First-principles data

- Heusler InNi2Sc: PBEsol V/N 14.8 Å³ per atom
- In3N2As (P3m1): PET-MAD-S 1.6 (machine-learned potential) V/N 19.2 Å³ per atom
- KH (Fm-3m): AM05 V/N 23.1 Å³ per atom [observed: volume = 23.15 Å³/atom (diffraction)]
- YNiSb (F-43m), at 4.5 GPa: PBEsol V/N 19.7 Å³ per atom [observed: YNiSb (F-43m) at ambient pressure: volume = 20.96 Å³/atom (diffraction)]
- CaF2-type Ga2Pt: PET-OMat-S (machine-learned potential) V/N 18.2 Å³ per atom [observed: volume = 17.21 Å³/atom (diffraction)]
- SiGe (R-3m): PBEsol V/N 21.3 Å³ per atom
- rutile SnO2 (#136), +1.5% isotropic strain within the (001) plane: AM05 V/N 12.4 Å³ per atom [observed: unstrained SnO2 (P42/mnm): volume = 11.92 Å³/atom (diffraction)]
- AlCd2Zr (#225): AM05 V/N 19.6 Å³ per atom